Computed values

barium orthoplumbate (Ba2PbO4) (I4/mmm), on the lattice of Ba2SnO4
functional: DFT (LDA)
theoretical electronic band gap: 1.31 eV
measured: Ba2PbO4 (I4/mmm): optical gap = 1.45 eV (from a Tauc plot, at an unstated temperature, by diffuse reflectance, on a powder)